Calculated properties

Calculations on Al2Zr6CO in C2/m, #12 (-1.2% biaxial strain in the (001) plane) with SevenNet-0 (machine-learned potential) yield a strain-induced change in total energy of 3.288 meV atom⁻¹ and an average of the two in-plane principal stresses (tension taken as positive) of -2.523 GPa. Calculations on PbBaPBr in Pmm2, #25 with HSE06 yield a theoretical Eg of 0.72 eV. With LDA (VWN), we obtain for NbMo2TiS8 in P3m1, #156 a theoretical Eg of 0.00 eV. With PBE, we obtain for Ti2InS3 in P-3m1 (on the lattice of Zr2InS3) a theoretical Eg of 0.00 eV. With SevenNet-0 (machine-learned potential), we obtain for NbTa5C6 in P-6, #174 a C44 of 95.35 GPa. Calculations on a 2D form of ZrSn2Se6 with PET-OMAD-S (machine-learned potential) yield an E_form of -0.63 eV atom⁻¹. Calculations on AlGaSb2 in R3m, #160 with PBE yield a lowest zone-center optical phonon frequency (negative if imaginary) of 45.70 cm⁻¹. With SevenNet-l3i5 (machine-learned potential), we obtain for YTiAl2O6 in I-42m an E_form of -2.93 eV atom⁻¹. With SCAN, we obtain for Zr3CN2 in P-3m1 an E_form of -1.72 eV atom⁻¹. With PBEsol, we obtain for hexagonal CrSi2 (+2.4% uniaxial strain along [0001]) (remark: without LO-TO splitting) an ω_max(Γ) of 468 cm⁻¹. In experiments on unstrained CrSi2 (P6422), the highest zone-centre phonon is 456 cm⁻¹ (single crystal, 295 K, circularly polarised Raman). With mBJ, we obtain for NbTaLi2O6 in R-3, #148 (-4.5% biaxial strain in the (0001) plane, other dimensions held) a theoretical Eg (direct) of 4.279 eV. With HSE06@PBE, we obtain for Si2GeN4 in P21/m, #11 (-2.4% biaxial strain in the (100) plane) a theoretical Eg of 5.41 eV. With PET-MAD-S 1.6 (machine-learned potential), we obtain for Ga2InTl3C3 in P-62m, #189 a volume per atom of 19.7 Å³/atom. With PBE, we obtain for ReAl6 in Cmcm (+1.6% uniaxial strain along [100]) a lattice parameter a of 7.751 Å, a cell parameter along the b axis of 6.607 Å, a length of lattice vector c of 9.048 Å, a calculated density of 4.990 g/cc, a mean nearest-neighbour distance of 2.587 Å and a minimum first-shell coordination distance d_min of Re of 2.536 Å. Measurements on unstrained ReAl6 (Cmcm) find a density of 5.1 g/cm³ (X-ray). With PBEsol, we obtain for PtCo3Cu2 in Cmmm, #65 a volume per atom of 11.7 Å³/atom. With HSE06, we obtain for In4Se3S in P3m1, #156 (+2% biaxial strain in the (0001) plane, other dimensions held) a theoretical Eg (direct) of 0.875 eV.